Computed values

| compound | symmetry | case | measured | method | remark | result |
|---|---|---|---|---|---|---|
| CdTiPAs | No. 160 | neutral V_Ti, +1% biaxial epitaxial strain on (0001) (ordered-phase indexing), 32-atom simulation cell, elemental phases as reference | - | DFT (LDA) | doubtful: it includes the strain energy of another functional's geometry | formation enthalpy 2.40 eV |
| Ni2GeSi | Pmm2 | (110) surface, 9.0 Å film | - | DFT (LDA) | - | DOS near EF (about ±0.2 eV) 0.286 states/eV per atom |
| low-temperature LaIr2Si2 | - | - | - | DFT-PBEsol | - | DOS near EF (about ±0.2 eV) 0.375 states/eV per atom |
| rhombohedral Sb | R-3m | (11-20) surface, 8.8 Å film | - | DFT (LDA) | doubtful: it includes the strain energy of another functional's geometry | specific surface energy 0.51 J/m2 |
| Lu2AlGaB8 | No. 38 | - | - | DFT-r2SCAN | - | mean bond length at the Ga site for 11-fold coordination 2.375 Å |
| ZrSi2-type HfGe2 (001) | - | 9.4 Å thick layer | - | MS2 | - | workfunction 4.24 eV |
| Mo3Ag | No. 10 | neutral N_i, 24-atom simulation cell | - | DFT (LDA) | - | DOS near EF (about ±0.4 eV) 0.690 states/eV per atom |
| TiVO4 (100) | No. 65 | 9.8 Å thick layer | - | DFT-PBE | - | mean NN distance 1.873 Å; film thickness (nucleus to nucleus) 8.993 Å; minimum nearest-neighbour distance 1.790 Å |
| CrMoCN | No. 156 | Bi_Mo, 1/9 substitution | - | DFT-PBE | doubtful | relative change in volume per atom 4.428 % |
| Si3CGe2 | No. 156 | neutral V_Ge (site 2 of 2), 24-atom simulation cell | - | DFT-PBEsol | - | average outward displacement of the defect's nearest neighbors -0.483 Å; maximum change in position of a host atom 0.501 Å |
| NaLiBa2Ca4N2 | No. 38 | - | - | PET-OMAD-S (machine-learned potential) | - | heat of formation -0.43 eV per atom |
| In4N2PAs | No. 121 | neutral As_P, 32-atom host supercell, chemical potentials taken from the elemental phases | - | MACE-MPA-0+D3(BJ) (machine-learned potential) | - | formation enthalpy 0.17 eV |
| Ta2O5 | No. 55 | - | Ta2O5 (Pmmm): volume 12.73 Å³/atom (diffraction) | DFT-PBE | - | atomic volume 18.0 Å³/atom |
| WGeSi | Cmcm | - | - | DFT-PBE | - | heat of formation -0.10 eV per atom |
| Se (110) | No. 55 | 18.1 Å thick layer | bulk Se (trigonal): band gap 1.8 eV (300 K, direct) | DFT-PBEsol | - | computed VBM–CBM gap 0.00 eV |
| cubic BaTiO3 | No. 221 | - | volume 12.86 Å³/atom (diffraction) | DFT-PBEsol | - | atomic volume 12.5 Å³/atom |